DFT results

elemental iron (Fm3̄m, No. 225), at 2.5 GPa by vdW-DF2 (remark: doubtful) => calculated energy gap 0.00 eV [experiment: Fe (phase not stated) at ambient pressure: band gap = 0 eV (a metal, no gap)]
ScPt₂In (P4/mmm, No. 123) by PET-MAD-S 1.6 (machine-learned potential) => cell volume per atom 17.7 Å³ per atom
Cd₂PAt (I4̄2d, No. 122) by TASK => m_h* (harmonic average over directions) 0.345 m₀
Hf₂Nb₄CN₅ (P3m1, No. 156) by PET-MAD-S 1.6 (machine-learned potential) => Hill-averaged shear modulus G_H 113.3 GPa, isotropic Young's modulus in the Voigt–Reuss–Hill (VRH) scheme 294.0 GPa, C11 384.1 GPa, C12 150.6 GPa, C13 187.7 GPa, C33 355.8 GPa
RbYS₂ (R3̄m, No. 166) by PET-OMAD-S (machine-learned potential) => cell volume per atom 26.4 Å³ per atom [experiment: volume = 26.95 Å³/atom (302 K, diffraction)]
Lu₂SnN (R3̄m, No. 166) by DFT-PBEsol => bulk modulus 111 GPa
hexagonal diamond elemental silicon (P6₃/mmc, No. 194), (101̄0)-plane biaxial strain: +3% by GFN1-xTB (tight binding) => strain energy 19.66 meV atom⁻¹, average in-plane normal stress (+ tensile, − compressive) 4.454 GPa
Ba₂TiSnS₆ (R3̄, No. 148) by DFT-PBEsol => cell volume per atom 23.2 Å³ per atom
ordered K₂Te₀.₅Se₀.₅ (P4/mmm, No. 123) by vdW-DF-cx => bulk modulus 17 GPa
cinnabar (mercuric sulfide) (P3₂21, No. 154) by PET-MAD-S 1.6+D3(BJ) (machine-learned potential) => cell volume per atom 23.9 Å³ per atom [experiment: volume = 23.55 Å³/atom (diffraction)]
In7PSb6 (I-4m2) by r2SCAN+D4 => cell volume per atom 33.4 Å³ per atom
NbTi₃C₄ (Cmmm, No. 65) by HISS => calculated energy gap 0.00 eV
SnFe₂I₆ (C2/m, No. 12) by B3LYP => largest on-site spin moment 3.539 μB
IrCoAl₂ (Fm3̄m, No. 225) by r2SCAN+rVV10 => electronic DOS in a window of about ±0.2 eV centered on the Fermi energy 0.402 states/eV per atom, Fermi velocity averaged over the Fermi surface 3.376 10⁵ m/s
Ca₂OTe (I4̄2d, No. 122) by DFT-PBEsol => heat of formation -2.19 eV/atom
BeAg₂GeS₄ (I4̄, No. 82), under +3.38% shear between [110] and [001] by DFT-r2SCAN => mean NN distance 2.235 Å, shortest S nearest-neighbour distance 2.104 Å, longest S bond length in the first coordination shell 2.587 Å
MgInAlO₄ (Imma, No. 74) by DFT-PBEsol => m_e* 0.30 m₀
Mg2GeSn (I4/mmm) by DFT-r2SCAN (remark: doubtful) => bare c-axis plasma frequency ω_p,c 7.538 eV
SrAgSi3 (I4mm), on the lattice of SrAgGe3 by DFT-PBEsol => resistivity ρ at 300 K 30.1 μΩ·cm
Ti2MoWGe4Si4 (C222) by DFT-HSE06 => bulk modulus 162 GPa
ordered Hg₀.₅Zn₀.₅Te (I4̄2d, No. 122) by DFT-PBEsol (remark: without LO-TO splitting) => highest phonon wavenumber at q = 0 (without LO–TO splitting) 182 cm-1
Sr2Ag2MgO2Se2 (I4/mmm) by AK13 => m_e* 0.38 m₀
K2InF5 (P4/mmm) by r2SCANh => cell volume per atom 19.4 Å³ per atom
MgLuAlO4 (Imma) by optB88-vdW (remark: doubtful: it includes the strain energy of another functional's geometry) => heat of formation -3.30 eV/atom
MgMnNi₄Au₂N₂ (I4/mmm, No. 139) by DFT-r2SCAN (remark: not the ground state) => cell volume per atom 11.7 Å³ per atom
TiNiAl₂ (P4/mmm, No. 123) by WC => electronic DOS in a window of about ±0.2 eV centered on the Fermi energy 0.606 states/eV per atom, Fermi velocity averaged over the Fermi surface 3.883 10⁵ m/s
Ca2YZn3 (P4/mmm) by DFT-r2SCAN => ρ_ab (phonon-limited, 300 K) 25.36 μΩ·cm, phonon-limited resistivity along the c axis at 300 K 30.79 μΩ·cm, electron-phonon coupling strength λ 0.490, mean free path l_e of conduction electrons at 300 K 5.238 nm
YGaAl₂N₄ (Pmm2, No. 25) by DFT-r2SCAN => lowest zone-center optical phonon frequency (negative if imaginary) 131.2 cm-1, average electronic part of the relative permittivity 5.400, long-wavelength refractive index n_∞ averaged over polarisation directions 2.324
NaPbSb (F4̄3m, No. 216) by BEEF-vdW (remark: without LO-TO splitting) => highest phonon wavenumber at q = 0 (without LO–TO splitting) 157 cm-1
Pb₂Fe₂OS₂F₂ (I4/mmm, No. 139), (001)-plane biaxial strain: -2% by DFT-r2SCAN (remark: doubtful: the run may have ended in a false, metastable or unconverged electronic or spin state; without LO-TO splitting) => highest phonon wavenumber at q = 0 (without LO–TO splitting) 596 cm-1
RbKCaSnO₄ (P2/m, No. 10), (001)-plane biaxial strain: -1.5% by DFT-r2SCAN => lowest zone-center optical phonon frequency (negative if imaginary) 80.70 cm-1, average electronic part of the relative permittivity 3.399, long-wavelength refractive index n_∞ averaged over polarisation directions 1.844
SiSSe (C2/m, No. 12), at 1 GPa by rVV10 => cell volume per atom 24.9 Å³ per atom